Calculated properties

PBEsol run on zincblende zinc telluride (remark: doubtful) finished: static dielectric constant = 11.5; vs measured: static permittivity = 10.1
PBE run on cubic ordered Mg₀.₂₅Zn₀.₇₅Se (P4̄3m, #215) finished: static dielectric constant = 9.9
r2SCAN run on tetragonal GaAlCdSe₄ (I4̄, #82) finished: static dielectric constant = 9.2
PBEsol run on GaAlO3 (R-3) finished: static dielectric constant = 12.4
PBEsol run on monoclinic VMgAsO₆ (Cm, #8) finished: static dielectric constant = 12.6
PBE+D3(BJ) run on monoclinic PtSnS₄ (P2/m, #10) (remark: doubtful) finished: static dielectric constant = 17.1
PBEsol run on rhombohedral MgCa₃LiB₃N₆ (R3̄m, #166) finished: static dielectric constant = 15.8
PBEsol+D3(BJ)-ATM run on cubic ordered Al₀.₇₅Ga₀.₂₅N (P4̄3m, #215) finished: static dielectric constant = 8.8
PBE run on orthorhombic Ti₂N₂S (Cmc2₁, #36) finished: static dielectric constant = 14.9
PBEsol run on rhombohedral AlInO₃ (R32, #155) finished: static dielectric constant = 13.1
PBE run on trigonal Zn₃Cd₂MgS₃Se₃ (P31m, #157) (remark: doubtful) finished: static dielectric constant = 10.1
PBE run on zincblende magnesium telluride finished: static dielectric constant = 8.0; vs measured: MgTe (β, wurtzite, P63mc): static permittivity = 6.1
PBE run on La2ScAlO6 (R-3) finished: static dielectric constant = 38.4
r2SCAN run on orthorhombic ordered Mg₀.₇₅Zn₀.₂₅F₂ (Immm, #71) finished: static dielectric constant = 5.7
PBEsol run on cubic ordered BeSe₀.₇₅S₀.₂₅ (P4̄3m, #215) finished: static dielectric constant = 7.7
PBE run on quartz (silicon(IV) oxide) (P3₂21, #154) finished: static dielectric constant = 4.6; vs measured: static permittivity = 4.6 (α-quartz, single crystal)
PBEsol run on cubic ordered Na₂Se₀.₂₅S₀.₇₅ (Pm3̄m, #221) finished: static dielectric constant = 6.9
PBE run on rhombohedral ordered MgSn₀.₅Ge₀.₅O₃ (R3, #146) finished: static dielectric constant = 11.8
PBE run on orthorhombic PdKCsBr₄ (Pmmm, #47) finished: static dielectric constant = 5.9
PBEsol run on monoclinic Al₃GaIn₂P₃As₃ (Cm, #8) (remark: doubtful) finished: static dielectric constant = 12.8
PBE run on cubic LiNaSe (F4̄3m, #216) finished: static dielectric constant = 8.6
r2SCAN run on rhombohedral ZnCaC₂O₆ (R3̄, #148) finished: static dielectric constant = 9.3
PBE run on trigonal ordered Cs₀.₅K₁.₅PtC₂ (P3m1, #156) (remark: doubtful) finished: static dielectric constant = 12.9
PBE run on hexagonal CuSc₃S₃Se₂ (P6̄2m, #189) finished: static dielectric constant = 10.7
PBE run on rhombohedral ordered In₁.₅Ga₀.₅O₃ (R3, #146) (remark: doubtful) finished: static dielectric constant = 14.8
PBE run on cubic RbCaF₃ finished: static dielectric constant = 16.1
PBEsol run on Cu4In3AlO8 (P2/m) (remark: doubtful) finished: static dielectric constant = 9.4
PBEsol run on LiNbO3-type MgTiO3 (R3c) finished: static dielectric constant = 23.4; vs measured: MgTiO3 (R-3): static permittivity = 17 (ceramic, at 5 GHz)
PBEsol run on LaY2H6F3 (R-3m) finished: static dielectric constant = 15.0
PBE run on monoclinic SnGeSi₁₀ (Cm, #8) (remark: doubtful) finished: static dielectric constant = 14.2
PBE run on tetragonal TiCu₂LiNaSe₄ (P4̄2m, #111) finished: static dielectric constant = 7.5
PBEsol run on monoclinic ordered Sn₀.₅Si₀.₅O₂ (P2₁/c, #14) finished: static dielectric constant = 15.1